Calculated properties

Calculations on wurtzite indium(III) nitride in P63mc with PBE+D3 (remark: doubtful) yield a Hill shear modulus of 52.65 GPa, a Hill-averaged Young's modulus of 139.0 GPa, a C11 of 205.2 GPa, a C12 of 101.1 GPa, a C13 of 82.02 GPa and a C33 of 219.3 GPa. Measurements on it find a C12 of 104 GPa (wurtzite, 300 K). Measurements on InN (P63mc) find a C11 of 225 GPa (film, grazing-incidence inelastic x-ray scattering), a C13 of 108 GPa (film, grazing-incidence inelastic x-ray scattering) and a C33 of 265 GPa (film, grazing-incidence inelastic x-ray scattering). Calculations on B2 CoAl in Pm-3m with EAM (force field) yield a Hill shear modulus of 30.33 GPa, a Hill-averaged Young's modulus of 84.50 GPa, a C11 of 140.6 GPa, a C12 of 126.8 GPa, a C44 of 71.42 GPa and a Poisson's ratio (Voigt–Reuss–Hill average) of 0.393. Experiment gives it a Young's modulus of 294 GPa (B2). Calculations on tetragonal PbSi2C3 in I-4m2 with PET-OMat-S (machine-learned potential) yield a Hill shear modulus of 108.2 GPa, a Hill-averaged Young's modulus of 265.8 GPa, a C11 of 359.9 GPa, a C12 of 30.67 GPa, a C13 of 104.6 GPa and a C33 of 265.5 GPa. With MACE-MPA-0+D3(BJ) (machine-learned potential), we obtain for rhombohedral BiSb3Se3Te3 in R3m a Hill shear modulus of 17.21 GPa and a Hill-averaged Young's modulus of 44.25 GPa. Calculations on orthorhombic Ga3BP3Sb in Pmm2 with PET-OMAD-S (machine-learned potential) yield a Hill shear modulus of 45.90 GPa and a Hill-averaged Young's modulus of 116.4 GPa. With PET-MAD-S 1.6 (machine-learned potential), we obtain for orthorhombic MoTa2CN2 in Amm2 a Hill shear modulus of 166.9 GPa and a Hill-averaged Young's modulus of 420.9 GPa. Calculations on cubic Sc4ZnCdO8 in F-43m with PBEsol yield a Hill shear modulus of 64.23 GPa, a Hill-averaged Young's modulus of 169.5 GPa, a C11 of 219.0 GPa, a C12 of 125.5 GPa and a C44 of 79.45 GPa. With PBE, we obtain for monoclinic Pb4SSeTe2 in P2/m a Hill shear modulus of 25.56 GPa and a Hill-averaged Young's modulus of 64.12 GPa.